Within rev-vdW-DF2, trigonal Ge2SbAsTe5 (#156) is found to have a calculated lowest direct bandgap of 0.271 eV.
wurtzite ZnS (P63mc) was studied in PW91+U, where its calculated lowest direct bandgap equals 2.518 eV. Measurements on it find a band gap of 3.87 eV.
Within HSE06@PBE, monoclinic Mg3Zn5S8 (#6) is found to have a calculated lowest direct bandgap of 3.688 eV.
Within hybrid DFT (HSE06), Mo2SSe2Te (P3m1) (+6.75% shear strain between [11-20] and [0001]) is found to have a calculated lowest direct bandgap of 1.184 eV.
orthorhombic BaSrHf2O6 (#25) was studied in HSE06@PBE, where its calculated lowest direct bandgap equals 5.680 eV.
smithsonite (ZnCO3) (-3% biaxial strain in the (10-10) plane) was studied in HSE06@PBE, where its calculated lowest direct bandgap equals 6.742 eV.
Within GW (G₀W₀@PBE), rock salt MgO is found to have a calculated lowest direct bandgap of 7.357 eV. As measured, it has a band gap of 7.8 eV (direct).
Within HSE06@PBE, monoclinic Ba2LaNbO6 (#12) (+1.5% biaxial strain in the (010) plane) is found to have a calculated lowest direct bandgap of 5.078 eV.
orthorhombic AgCuHgI4 (#16) was studied in mBJ, where its calculated lowest direct bandgap equals 1.004 eV.
Within PBE0, TiSnS4 (I-4m2) is found to have a calculated lowest direct bandgap of 2.035 eV.
Within r2SCANh, hexagonal SnZnSe2 (#187) is found to have a calculated lowest direct bandgap of 1.180 eV.
chalcopyrite MgSiN2 was studied in vdW-DF-cx, where its calculated lowest direct bandgap equals 3.646 eV. In the lab, MgSiN2 (Pna21) shows a smallest direct gap of 6.35 eV (film, optical transmittance).
Within GW (G₀W₀@PBE), trigonal ScAl3O6 (#164) (at 12 GPa) is found to have a calculated lowest direct bandgap of 6.804 eV.
Within hybrid DFT (HSE06), cubic Si5Ge3 (#215) is found to have a calculated lowest direct bandgap of 1.043 eV.
monoclinic Ga4SbP3As2 (#8) (+2% biaxial strain in the (001) plane) was studied in GLLB-SC, where its calculated lowest direct bandgap equals 0.773 eV.
orthorhombic BN (#42) was studied in DFT (LDA), where its calculated lowest direct bandgap equals 4.427 eV. When BN (hexagonal (layered), P63/mmc) is measured, the smallest direct gap is 6.42 eV (film, 300 K, photocurrent excitation spectroscopy).
monoclinic GeSi3O8 (#12) was studied in WC, where its calculated lowest direct bandgap equals 3.700 eV.
An isolated sheet of In2TeSe (+1% biaxial strain in its plane) was studied in DFT-PBEsol, where its calculated lowest direct bandgap equals 1.398 eV.
Within HSE03, an isolated sheet of WMoSe4 is found to have a calculated lowest direct bandgap of 1.921 eV.
Within GW (G₀W₀@PBE), tetragonal In2GaP3 (#119) (-3% biaxial strain in the (001) plane) is found to have a calculated lowest direct bandgap of 1.584 eV.
hexagonal Li3P (#191) was studied in HSE06@PBE, where its calculated lowest direct bandgap equals 2.180 eV.
Within PBEsol0, trigonal CdHgZn2S4 (#156) (+2.4% biaxial strain in the (0001) plane, other dimensions held) is found to have a calculated lowest direct bandgap of 2.091 eV.
Within DFT (r2SCAN), monoclinic Rb2N2O3Se2S (#6) (+1.6% biaxial strain in the (001) plane) is found to have a calculated lowest direct bandgap of 1.363 eV.
Within r2SCAN+rVV10, trigonal Sn2S3Se (#156) is found to have a calculated lowest direct bandgap of 1.308 eV.